GePb₃ (#59) by TPSS (remark: doubtful: it includes the strain energy of another functional's geometry) -> E_f 0.4 eV per atom
LiMgPdSn (#129) by r2SCAN meta-GGA -> density of states N(E) averaged over approximately E_F ± 0.4 eV 0.279 states/eV per atom, ΔE relative to the F4̄3m configuration 68.61 meV per atom
Pd₂AuCoSn₄ (#164) by DFT-LDA -> density of states N(E) averaged over approximately E_F ± 0.2 eV 0.593 states/eV per atom
PdRu₅Ge₃ (#38) by HSE06 hybrid DFT -> E_f -0.1 eV per atom
ordered MgHf₀.₅Zr₀.₅N₂ (#10) by r2SCANh -> calculated electronic band gap 2.1 eV
Ti₂W₁₀Al₃Cu (#42), +3% equibiaxial strain in (001) by HSE06 hybrid DFT -> cell volume per atom 16 Å^3/atom
MgY₂O₄ (#64) by vdW-DF3-opt2 -> m_e* 1.10 m0
LiMgPtBi (F-43m) by RPA@r2SCAN -> E_f -0.5 eV per atom
Al₄SiC₄ (#186), pressurized to 3 GPa by r2SCAN-L -> calculated min. direct gap 1.992 eV; vs experimental value: Al4SiC4 (hexagonal wurtzite-type Al4SiC4, P63mc) at ambient pressure: smallest direct gap 3.2 eV (phase modulated spectroscopic ellipsometry)
Ti₃SbO₂ (#164), pressurized to 12 GPa by r2SCAN meta-GGA -> volume strain ε_V -6.004 %
VWHf₂C₄ (#166) by r2SCAN meta-GGA -> reflectivity R(λ = 589 nm) 45.73 %, refractive index at 589 nm 2.808, imaginary refractive index (589 nm) 2.489, refractive index at 193 nm 2.078, imaginary refractive index (193 nm) 2.092
CsCrAs₂S₇ (#5) by DFT-LDA (remark: not the ground state) -> net spin moment 0.3 μ_B/atom
CuFeBr₂I₂ (#1), +2% equibiaxial strain in (001) by mTASK -> maximum local spin moment 3.947 Bohr magnetons
AgC2N3 (Pnma), +3% biaxial strain in the (001) plane, other dimensions held by HSE06 hybrid DFT -> calculated min. direct gap 5.172 eV
Na₂AgAsSeS₃ (#8) by HSE06 hybrid DFT -> threshold energy for strong absorption (10 per micrometer) 2.260 eV, reflectivity R(λ = 589 nm) 27.00 %, refractive index at 589 nm 3.154, imaginary refractive index (589 nm) 0.162, refractive index at 193 nm 2.175, imaginary refractive index (193 nm) 0.950
TaNi7 (P-6m2) by RPA@PBEsol (remark: doubtful: it includes the strain energy of another functional's geometry) -> E_f -0.1 eV per atom